Simulation summary

With PET-OMat-S (machine-learned potential), we obtain for a TiHfGe2Si2(110) slab [F222, no. 22] (film thickness 8.6 Å) a surface energy of 1.74 J/m².
Calculations on an ultrathin sheet of alpha-SnSe [Pnma, no. 62] (1L) with rev-vdW-DF2 yield an ionisation energy of 4.48 eV. When SnSe (orthorhombic (GeS-type, Pnma)) is measured, the ionisation energy is 4.92 eV ((100) face, XPS secondary cut-off).
Calculations on Cd substituting for Ba in Ba2HfZrO6 [P4/mmm] (1 in 8) with HSE06@PBE yield a calculated widest gap in the density of states around E_F of 3.941 eV and a calculated HOMO-LUMO energy gap ΔE_HL of 3.941 eV.
Calculations on an ultrathin sheet of GaIn5Se6 [Cm, no. 8] (1L) with rVV10 yield a formation enthalpy of -0.41 eV atom⁻¹.
Calculations on Ga2Al2PSb3 [Amm2, no. 38] with DFT-LDA (remark: doubtful: the gap is so narrow that the bands may be inverted) yield a CBM effective mass of 0.14 mₑ.
Calculations on a HfAlN2F(11-20) slab [P-6m2, no. 187] (film thickness 11.6 Å) with optB88-vdW yield an ionisation energy of 4.27 eV.
Calculations on the (001) surface of Ti2NbN3 [I4/mmm] (6.4 Å film) with rVV10 yield a WF of 3.31 eV.
Calculations on a MoWAl(100) slab [I4mm, no. 107] (film thickness 8.1 Å) with LDA+SOC yield an electronic density of states near the Fermi level (within about 0.2 eV) of 0.823 states/eV per atom.
Calculations on a NbTaHf2C4(110) slab [P4/mmm, no. 123] (film thickness 11.4 Å) with DFT (PBE) yield a mean NN distance of 2.208 Å, a height difference between the highest and lowest nuclei in the film of 9.163 Å and a min. internuclear distance of 2.073 Å.
Calculations on the (11-20) surface of NiAs-type CrSb [P63/mmc] (3.9 Å film) with DFT (PBEsol) yield a net spin moment of 1.50 μ_B/atom.
Calculations on B2 AuMg [Pm-3m, no. 221] with MACE-MPA-0 (machine-learned potential) yield a volume per atom of 18.0 Å3/atom. Experimentally, AuMg (Pm-3m) has a volume of 17.48 Å³/atom (diffraction).
With DFT (PBEsol), we obtain for a Sn2CGe(11-20) slab [R3m, no. 160] (film thickness 7.8 Å) a mean NN distance of 2.275 Å, a height difference between the highest and lowest nuclei in the film of 7.343 Å and a min. internuclear distance of 2.116 Å.
Calculations on Cu2CaSrSb2 [P-3m1, no. 164] with DFT (PBEsol) (remark: doubtful) yield an electronic density of states near the Fermi level (within about 0.4 eV) of 0.123 states/eV per atom.
With DFT (PBEsol), we obtain for MnFeCo [Fmm2] a unit cell dimension a of 2.731 Å, a unit-cell edge length b of 3.951 Å, a unit-cell edge length c of 11.93 Å, a mass density of 8.755 g/cm³, a mean NN distance of 2.402 Å and a min. internuclear distance of 2.402 Å.
With DFT (r2SCAN), we obtain for N at the O position (N_O) (site 2 of 7) in InScSiGeO7 [P1, no. 1] (1/21 substitution) a calculated HOMO-LUMO energy gap ΔE_HL of 2.001 eV.
With DFT (PBE), we obtain for a CoFeB2(010) slab [Pmc21, no. 26] (film thickness 7.9 Å) a mean NN distance of 1.907 Å, a height difference between the highest and lowest nuclei in the film of 6.810 Å and a min. internuclear distance of 1.676 Å.
With DFT (r2SCAN), we obtain for a chalcopyrite InLiTe2(110) slab [I-42d, no. 122] (film thickness 9.2 Å) (remark: doubtful: it includes the strain energy of another functional's geometry) a surface energy of 0.33 J/m².
Calculations on a delafossite RhAgO2(11-20) slab (film thickness 6.2 Å) with DFT (PBE) yield an electron affinity of 4.34 eV.
Calculations on CeLaB4C4 [P4/m, no. 83] with DFT (PBE) yield a volume per atom of 11.2 Å3/atom.
With vdW-DF-cx, we obtain for a HfGeTe4(110) slab [Cmc21, no. 36] (film thickness 11.5 Å) an ionisation energy of 4.74 eV.
Calculations on neutral antisite Se on the Pb sublattice (Se_Pb) in PbSn3Se4 [Pm-3m, no. 221] (32-atom cell, μ_i = μ_i(pure element)) with DFT (r2SCAN) (remark: doubtful) yield an E_form of 3.04 eV.
With vdW-DF2, we obtain for W at the Ti position (W_Ti) in AlNbTiC [P-3m1, no. 164] (1/8 substitution) an electronic density of states near the Fermi level (within about 0.4 eV) of 0.378 states/eV per atom.
Calculations on Ni at the Cu position (Ni_Cu) in cuprite Cu2O (1/16 substitution) with DFT (PBEsol) yield a unit cell dimension a of 4.209 Å, an average distance from the dopant site to its 2 nearest neighbors of 1.819 Å and a relative change in volume per atom of -1.101 %.
With rigid-ion Morse (force field), we obtain for a SnZnO3(100) slab [C2/m, no. 12] (film thickness 19.0 Å) a surface energy of 1.03 J/m².
Calculations on Fe3Ni2 [C2/m] with EAM (force field) yield a wavenumber of the lowest-lying optical phonon at the Brillouin zone centre (negative if imaginary) of 140.3 cm^-1.
Calculations on a monoclinic CoGe(100) slab (film thickness 11.3 Å) with DFT (PBEsol) yield an electronic density of states near the Fermi level (within about 0.2 eV) of 0.688 states/eV per atom.
Calculations on an ultrathin sheet of brucite-type H2FeO2 (3-layer-thick film) with LDA+U (remark: doubtful: the run may have ended in a false, metastable or unconverged electronic or spin state) yield a net spin moment of 0.80 μ_B/atom.
With RPBE, we obtain for a monoclinic ZrO2(010) slab (film thickness 5.2 Å) an ionisation energy of 3.48 eV.
Calculations on a C2Si(11-20) slab [P3m1, no. 156] (film thickness 7.3 Å) with r2SCAN+rVV10 yield a surface energy of 2.67 J/m².
Calculations on rock salt NbC with LDA+SOC yield an electronic density of states near the Fermi level (within about 0.2 eV) of 0.372 states/eV per atom and a mean Fermi speed of 7.976 10⁵ m/s.
With rev-vdW-DF2, we obtain for an ultrathin sheet of rhombohedral BN (2-layer-thick film) (remark: doubtful) an electron affinity of 1.52 eV. In the lab, BN (cubic, F-43m) shows an electron affinity of -0.3 eV.
With WC, we obtain for Mg substituting for In in antiperovskite Ti3InC [Pm-3m] (25% Mg) an electronic density of states near the Fermi level (within about 0.4 eV) of 0.670 states/eV per atom.